{"formula": "NaSnPS", "sg": "I212121", "xc": "r²SCAN+rVV10", "density [g/cm³]": 3.28, "energy relative to competing phases [meV/atom]": 149, "E_coh per atom [eV per atom]": 3.33}
{"formula": "tetragonal BaLa2FeO5", "sg": "I4/mcm", "xc": "GGA-PBE", "magnetization M [μB per atom]": 0.4}
{"formula": "alpha-SrCr2O4", "xc": "r²SCAN+U", "density [g/cm³]": 4.82, "energy relative to competing phases [meV/atom]": -82}
{"formula": "tetragonal BaPt2Si2", "sg": "P4/nmm", "xc": "GGA-PBE", "theoretical Eg [eV]": 0.0}
{"formula": "Na2Se", "sg": "Pnma", "xc": "r²SCAN", "magnetization M [μB per atom]": 0.0}
{"formula": "rhombohedral Sr6CuS3", "sg": "R3m", "case": "ISPIN = 1", "xc": "r²SCAN", "density [g/cm³]": 3.34, "E_coh per atom [eV per atom]": 3.82, "electronic density of states at the Fermi level N(EF) [per eV per atom]": 0.405}
{"formula": "rhombohedral CuIrO2", "sg": "R-3m", "xc": "r²SCAN", "theoretical Eg [eV]": 1.3}
{"formula": "Ruddlesden-Popper Sr3Fe2O6", "sg": "I4/mmm", "xc": "r²SCAN", "largest atomic magnetic moment [μB]": 3.57, "magnetization [T]": 0.00, "energy by which FM order is favored over the best competing order [meV per magnetic atom]": -265}
{"formula": "orthorhombic NbOs2B6", "sg": "Cmcm", "xc": "r²SCAN", "mean atomic volume [Å³/atom]": 9}
{"formula": "orthorhombic CuNb2S4", "sg": "Pmc21", "xc": "GGA-PBE", "density [g/cm³]": 4.83, "energy relative to competing phases [meV/atom]": -30, "E_coh per atom [eV per atom]": 5.24, "electronic density of states at the Fermi level N(EF) [per eV per atom]": 0.37}
{"formula": "Pb2FeTaO6", "sg": "Amm2", "case": "element: Fe", "xc": "PBEsol+U+V (U and V by linear response)", "maximum local magnetic moment (PBEsol+U+V) [μB]": 3.85}
{"formula": "orthorhombic NiP2 (nickel diphosphide)", "sg": "Pnma", "xc": "r²SCAN", "density [g/cm³]": 4.49, "E_coh per atom [eV per atom]": 4.18, "electronic density of states at the Fermi level N(EF) [per eV per atom]": 0.05, "expt.": "NiP2 (C2/c): density = 4.576 g/cm³ (x-ray)"}
{"formula": "monoclinic K2Cr2O5", "sg": "C2/m", "xc": "r²SCAN+U", "theoretical Eg [eV]": 1.3}
{"formula": "rhombohedral RbSnF3", "sg": "R-3", "xc": "r²SCAN+rVV10", "magnetization M [μB per atom]": 0.0}
{"formula": "orthorhombic AgF2 (silver(II) fluoride)", "sg": "Cmce", "xc": "r²SCAN", "density [g/cm³]": 5.79, "E_coh per atom [eV per atom]": 2.87, "expt.": "AgF2 (Pbca): density = 5.942 g/cm³ (293 K)"}
{"formula": "(010)-oriented orthorhombic NbReOs2 surface", "sg": "Cmcm", "xc": "r²SCAN", "specific surface energy [J m⁻²]": 2.6}
{"formula": "monoclinic SrGeN2", "sg": "C2/c", "xc": "r²SCAN", "formation energy per atom [eV per atom]": -0.6}
{"formula": "NaB3O5", "sg": "Cc", "xc": "GGA-PBE", "mean atomic volume [Å³/atom]": 13, "expt.": "NaB3O5 (P21/c): volume = 11.12 Å³/atom (diffraction)"}
{"formula": "Mg2Cu3Si-type Mn2Co3Ge", "xc": "r²SCAN", "largest atomic magnetic moment [μB]": 3.84, "magnitude of the spin polarization at the Fermi level [%]": 62}
{"formula": "tetragonal PaZrAs2", "sg": "P4/nmm", "xc": "r²SCAN", "density [g/cm³]": 8.76, "energy relative to competing phases [meV/atom]": 56, "E_coh per atom [eV per atom]": 5.66, "electronic density of states at the Fermi level N(EF) [per eV per atom]": 1.01}
{"formula": "orthorhombic KTl2AuO2", "sg": "Pnnm", "xc": "rev-vdW-DF2", "area-normalized exfoliation energy [meV/Å²]": 18.1, "ionisation energy of a free-standing layer [eV]": 4.55, "isolated-layer net areal moment density m/A [μB per nm²]": 0, "theoretical monolayer Eg,dir − Eg [eV]": 0.00, "theoretical band gap shift of the free-standing single layer relative to the bulk [eV]": 0.79}
{"formula": "oldhamite (calcium sulfide)", "xc": "GGA-PBE", "mean atomic volume [Å³/atom]": 23, "expt.": "volume = 23.03 Å³/atom (diffraction)"}
{"formula": "trigonal Li3YSb2", "sg": "P-3m1", "xc": "r²SCAN", "mean atomic volume [Å³/atom]": 21}
{"formula": "Li3CuS2", "sg": "P3m1", "xc": "r²SCAN", "magnetization M [μB per atom]": 0.0}
{"formula": "orthorhombic Mn5GeO8", "sg": "Imm2", "xc": "r²SCAN", "magnetization M [μB per atom]": 0.2}
{"formula": "rhombohedral HfV2", "sg": "R-3m", "xc": "GGA-PBE", "magnetization M [μB per atom]": 0.0}
{"formula": "orthorhombic YNiSi2", "sg": "Cmcm", "xc": "r²SCAN", "occupied Ni d-state mismatch relative to palladium [eV]": 0.52}
{"formula": "Ir7Sn6", "sg": "P-62m", "xc": "GGA-PBE", "formation energy per atom [eV per atom]": -0.1}
{"formula": "orthorhombic K2SrSn4", "sg": "Cmcm", "xc": "GGA-PBE", "magnetization M [μB per atom]": 0.0}
{"formula": "trigonal Ni3Cl8", "sg": "P-3m1", "xc": "r²SCAN", "formation energy per atom [eV per atom]": -0.7}
{"formula": "MnTi2O4", "sg": "Fd-3m", "case": "double counting: following, kelvin: 600", "xc": "PBEsol+DMFT at 600 K", "magnetic-ion character at the poorer band edge in DMFT, set to 0 if gapless or if a wide band determines the gap [%]": 0.0}
{"formula": "Ba5Mg2Th2O11", "sg": "I4/mmm", "xc": "r²SCAN", "magnetization M [μB per atom]": 0.0}